Calculated properties

Within DFT-PBEsol, SnZrSr2O6 (#83) (-1% (110) biaxial strain) is found to have a directional harmonic mean hole mass ⟨1/m_h*⟩⁻¹ of 1.121 m0, an elastic strain energy of 3.310 meV per atom and an average in-plane stress (tensile positive) of -3.711 GPa.

Within r2SCAN+D3(BJ), HfZrSe3Te (P3m1) (-1.5% biaxial strain in the (0001) plane, other dimensions held) is found to have an avg. NN distance r_NN of 2.698 Å, a shortest Se nearest-neighbour distance of 2.637 Å and a maximum first-shell Se–neighbour separation r_max of 2.685 Å.

Al5AgS8 (#216) (6 GPa) was studied in DFT-PBE, where its directional harmonic mean hole mass ⟨1/m_h*⟩⁻¹ equals 0.947 m0.

Sc3InN4 (C2/m) was studied in PET-OMat-S (machine-learned potential), where its volume equals 12 Å³ per atom.

In2NAs (#115) was studied in DFT-PBEsol (remark: doubtful), where its DOS within ~0.2 eV of E_F equals 0.154 states/eV per atom.

edgarbaileyite (Hg6Si2O7) (-2% (010) biaxial strain) was studied in MACE-MPA-0 (machine-learned potential), where its elastic strain energy equals 7.111 meV per atom and its average in-plane stress (tensile positive) equals -3.108 GPa.

Within WC, Be2LiGe2 (#129) (remark: doubtful: it includes the strain energy of another functional's geometry) is found to have a formation energy per atom of 0.0 eV atom⁻¹.

Within DFT-PBEsol, GaBN2 (#156) is found to have a second-order elastic constant C13 of 108.2 GPa, a second-order elastic constant C33 of 688.3 GPa, a second-order elastic constant C44 of 126.4 GPa, a Voigt-Reuss-Hill Poisson ratio ν_VRH of 0.264, a H_V (empirical estimate) of 20.81 GPa and a longitudinal wave velocity of the polycrystalline aggregate of 9.025 km/s.

Measurements on unstrained Rb2SnCl6 (Fm-3m) find a volume of 28.94 Å³/atom (diffraction). vacancy-ordered double perovskite Rb2SnCl6 (Fm-3m) (+1.5% uniaxial strain along [110]) was studied in DFT-PBEsol, where its volume equals 29 Å³ per atom.

Au2MnLa (#123) was studied in LDA (VWN), where its net spin moment equals 1.0 μ_B/atom.

Within r2SCAN+rVV10, a 2D slab of Ge2SeTe (+3% in-plane biaxial strain) is found to have an EA of 3.8 eV.

Within DFT-PBEsol, Zr2CN (#123) is found to have a Debye temperature from elastic constants of 729.5 K.

Within r2SCAN+SOC, Cd2RuSc (#225) is found to have a volume of 18 Å³ per atom.

VMnSb2Br2 (#6) was studied in SevenNet-0 (machine-learned potential) (remark: doubtful: it relaxed to a cell whose proportions differ from the given one's by over 8%), where its modulus of rigidity (Hill average) equals 9.82 GPa and its polycrystalline Young's modulus (Hill) equals 26.04 GPa.

Within optB88-vdW, tin(IV) selenide (#194) is found to have a DOS within ~0.2 eV of E_F of 0.478 states/eV per atom and an energy relative to the 1T phase of 195.6 meV per atom.

Within DFT-PBE, LuInGaAlO6 (Cm) (+2.4% uniaxial strain along [010]) is found to have an average electron effective mass of 0.29 m0.

CoTa (#187) was studied in vdW-DF-C09 (remark: doubtful), where its net spin moment equals 0.4 μ_B/atom.

Mg3CdZn4O8 (Pm) was studied in DFT-r2SCAN (remark: doubtful: it includes the strain energy of another functional's geometry), where its formation energy per atom equals -2.1 eV atom⁻¹.

Measurements on unstrained SiC (α, P63mc) find a hole mass of 1 m_e (weighted average). 8H-silicon carbide (#186) (+0.75% (0001) biaxial strain) was studied in PBE+D3(BJ), where its directional harmonic mean hole mass ⟨1/m_h*⟩⁻¹ equals 0.625 m0.

When Ag2Se (P212121) is measured, the volume is 19.80 Å³/atom (diffraction). Within PET-MAD-S 1.6 (machine-learned potential), silver(I) selenide (#224) is found to have a volume of 30 Å³ per atom.

PdNi2 (P-3m1) (+2% uniaxial strain along [0001], other dimensions held) was studied in MEAM (force field), where its elastic strain energy equals 4.577 meV per atom and its axial stress under uniaxial loading (tensile positive) equals 5.719 GPa.

Within revPBE, NbTaNa2O6 (#146) is found to have a theoretical direct gap E_g,dir of 2.582 eV.

Within revTPSS, Li3AgH8N4 (#82) (-3% (001) biaxial strain) is found to have a theoretical band-gap energy of 1.9 eV.

Within DFT-PBEsol, a 2D slab of NiCrBr6 is found to have a theoretical band-gap energy of 0.0 eV.